rev-vdW-DF2 run on As₂Ge₂Te₅ (space group P3̄m1), uniaxial strain ε = +0.5% along [112̄0] finished: unit-cell parameter a = 4.156 Å, c-axis lattice parameter = 16.60 Å, mass per unit volume = 6.223 g/cm3, mean nearest-neighbour distance = 2.915 Å, d_min(Ge–first shell) = 2.954 Å, largest Ge–ligand distance in the first coordination shell = 2.987 Å [observed: unstrained As2Ge2Te5 (trigonal, P-3m1): a = 4.084, c = 17.01 Å, density 6.3 g/cm³ (X-ray density)]
PBEsol run on ordered Sn₀.₁₂₅Ge₀.₈₇₅ (space group R3m), -1.5% biaxial strain parallel to (0001) finished: unit-cell parameter a = 4.030 Å, c-axis lattice parameter = 40.46 Å, mass per unit volume = 5.490 g/cm3, mean nearest-neighbour distance = 2.468 Å, d_min(Sn–first shell) = 2.554 Å, largest Sn–ligand distance in the first coordination shell = 2.638 Å
PBE run on TaVO5 (space group P21/m), -2% biaxial strain in the (100) plane finished: unit-cell parameter a = 4.059 Å, lattice parameter b = 3.671 Å, c-axis lattice parameter = 12.24 Å, mass per unit volume = 5.678 g/cm3, mean nearest-neighbour distance = 1.780 Å, d_min(V–first shell) = 1.599 Å
PBE run on HoCo4C (space group P6/mmm) finished: unit-cell parameter a = 4.984 Å, c-axis lattice parameter = 6.671 Å
PBEsol run on HfVB₂ (hafnium vanadium boride) (space group Pmn2₁) finished: unit-cell parameter a = 3.070 Å, lattice parameter b = 6.078 Å, c-axis lattice parameter = 4.620 Å, mass per unit volume = 9.672 g/cm3, mean nearest-neighbour distance = 2.070 Å, d_min(V–first shell) = 2.241 Å
PBE+D3(BJ) run on ordered InSe₀.₇₅S₀.₂₅ (space group P3m1), +1% biaxial strain parallel to (0001) finished: unit-cell parameter a = 4.035 Å, c-axis lattice parameter = 16.50 Å, mass per unit volume = 5.197 g/cm3, mean nearest-neighbour distance = 2.639 Å, d_min(Se–first shell) = 2.659 Å, largest Se–ligand distance in the first coordination shell = 2.662 Å
PBE run on AgCuAu2Sn2 (space group Immm), +0.75% uniaxial strain along [001] finished: unit-cell parameter a = 4.027 Å, lattice parameter b = 4.274 Å, c-axis lattice parameter = 13.88 Å, mass per unit volume = 11.15 g/cm3, mean nearest-neighbour distance = 2.785 Å, d_min(Sn–first shell) = 2.792 Å
PBEsol run on As₂Ga₃In₃N₄ (space group P3m1), uniaxial strain ε = +2.25% along [0001] finished: unit-cell parameter a = 3.539 Å, c-axis lattice parameter = 18.83 Å, mass per unit volume = 6.175 g/cm3, mean nearest-neighbour distance = 2.166 Å, d_min(In–first shell) = 2.143 Å, largest In–ligand distance in the first coordination shell = 2.220 Å
r2SCAN run on BiCuOTe (space group P4/nmm), +1% biaxial strain parallel to (001) finished: unit-cell parameter a = 4.071 Å, c-axis lattice parameter = 9.536 Å, mass per unit volume = 8.747 g/cm3, mean nearest-neighbour distance = 2.506 Å, d_min(Bi–first shell) = 2.362 Å, largest Bi–ligand distance in the first coordination shell = 2.362 Å [observed: unstrained BiCuOTe (P4/nmm): a = 4.042, c = 9.532 Å (powder XRD)]
PBE run on ordered Ga₀.₂₅Al₀.₇₅As (space group P2/m), +1% biaxial strain parallel to (100) finished: unit-cell parameter a = 6.028 Å, lattice parameter b = 3.839 Å, c-axis lattice parameter = 6.642 Å, mass per unit volume = 4.866 g/cm3, mean nearest-neighbour distance = 2.657 Å, d_min(As–first shell) = 2.634 Å
PBEsol run on β-AsLi₃O₄, uniaxial strain ε = -1.2% along [001] finished: unit-cell parameter a = 6.301 Å, lattice parameter b = 5.412 Å, c-axis lattice parameter = 4.910 Å, mass per unit volume = 3.168 g/cm3, mean nearest-neighbour distance = 1.805 Å, d_min(As–first shell) = 1.722 Å [observed: AsLi3O4 (Pmn21): a = 6.276 Å (powder X-ray diffraction, on the paper's own axes); unstrained AsLi3O4 (orthorhombic, Pmn21): density 3.07 g/cm³ (288 K)]
PBEsol run on trirutile Cr₂O₆W, ferromagnetic order finished: unit-cell parameter a = 4.568 Å, c-axis lattice parameter = 8.811 Å, mass per unit volume = 6.933 g/cm3, mean nearest-neighbour distance = 1.931 Å [observed: Cr2O6W (P42/mnm): density 6680 kg/m³, or 6.68 g/cm³; Cr2O6W (tetragonal, P42/mnm): a = 4.58, c = 8.867 Å]
PBE run on intermetallic PdAu₂In₃ (space group R3m) finished: unit-cell parameter a = 4.606 Å, c-axis lattice parameter = 22.59 Å, mass per unit volume = 10.14 g/cm3, mean nearest-neighbour distance = 2.761 Å, d_min(In–first shell) = 2.722 Å, largest In–ligand distance in the first coordination shell = 3.449 Å
PBE run on intermetallic PdAu₃Sn₂ (space group C2/m), -0.75% biaxial strain parallel to (001) finished: unit-cell parameter a = 14.21 Å, lattice parameter b = 3.443 Å, c-axis lattice parameter = 10.38 Å, mass per unit volume = 12.39 g/cm3, mean nearest-neighbour distance = 2.764 Å, d_min(Pd–first shell) = 2.784 Å
LDA run on intermetallic Ag₅NiSn₂ (space group Pmm2), under 6 GPa pressure finished: unit-cell parameter a = 4.536 Å, lattice parameter b = 5.599 Å, c-axis lattice parameter = 5.017 Å, mass per unit volume = 10.89 g/cm3, mean nearest-neighbour distance = 2.734 Å, d_min(Sn–first shell) = 2.669 Å
PBEsol run on YNbO4 (space group P-4m2) finished: unit-cell parameter a = 3.555 Å, c-axis lattice parameter = 5.346 Å, mass per unit volume = 6.041 g/cm3, mean nearest-neighbour distance = 2.088 Å, shortest distance between niobium and a neighbouring atom = 2.013 Å [observed: YNbO4 (C2/c): density 5.52 g/cm³]
PBEsol run on Ge₂Ni₃PdSi₂ (space group Pm), -1% biaxial strain parallel to (001) finished: unit-cell parameter a = 5.299 Å, lattice parameter b = 3.368 Å, c-axis lattice parameter = 5.859 Å, mass per unit volume = 7.685 g/cm3, mean nearest-neighbour distance = 2.324 Å, d_min(Si–first shell) = 2.228 Å
PBEsol run on Fe2P-type Pt2Ge (space group P-62m), +2.25% uniaxial strain along [1-100] finished: unit-cell parameter a = 6.884 Å, c-axis lattice parameter = 3.397 Å, mass per unit volume = 16.80 g/cm3, mean nearest-neighbour distance = 2.483 Å, d_min(Pt–first shell) = 2.429 Å, largest Pt–ligand distance in the first coordination shell = 2.888 Å [observed: unstrained Pt2Ge (C22, P-62m): a = 6.67, c = 3.52 Å]
PBEsol run on Y₂Sc₂InN₅ (yttrium scandium indium nitride) (space group I4mm) finished: unit-cell parameter a = 3.310 Å, c-axis lattice parameter = 23.39 Å, mass per unit volume = 5.865 g/cm3, mean nearest-neighbour distance = 2.268 Å, d_min(N–first shell) = 2.191 Å, largest N–ligand distance in the first coordination shell = 2.559 Å
PBE+U run on Sr4Cr6MoO16 (space group C2) finished: unit-cell parameter a = 13.76 Å, lattice parameter b = 10.26 Å, c-axis lattice parameter = 9.749 Å, conventional unit-cell parameter β = 134.8 degrees
PBE run on PbHgSe₂ (lead mercury selenide) (space group R3̄m), under 6 GPa pressure finished: unit-cell parameter a = 4.153 Å, c-axis lattice parameter = 19.81 Å, mass per unit volume = 9.524 g/cm3, mean nearest-neighbour distance = 2.879 Å, d_min(Hg–first shell) = 2.845 Å, largest Hg–ligand distance in the first coordination shell = 2.845 Å
PBE+D3(BJ) run on Sb₂Te (space group P4/nmm) finished: unit-cell parameter a = 3.716 Å, c-axis lattice parameter = 12.08 Å, mass per unit volume = 7.386 g/cm3, mean nearest-neighbour distance = 3.067 Å
LDA run on HfVTiO₆ (hafnium vanadium titanium oxide) (space group P3m1), under 5 GPa pressure finished: unit-cell parameter a = 3.400 Å, c-axis lattice parameter = 8.156 Å, mass per unit volume = 7.590 g/cm3, mean nearest-neighbour distance = 2.010 Å, d_min(V–first shell) = 1.920 Å, largest V–ligand distance in the first coordination shell = 2.046 Å
PBE run on Ge₂N₄Si (space group R3m), +0.75% biaxial strain parallel to (0001) finished: unit-cell parameter a = 5.800 Å, c-axis lattice parameter = 14.06 Å, mass per unit volume = 5.580 g/cm3, mean nearest-neighbour distance = 1.889 Å, d_min(Si–first shell) = 1.801 Å, largest Si–ligand distance in the first coordination shell = 1.964 Å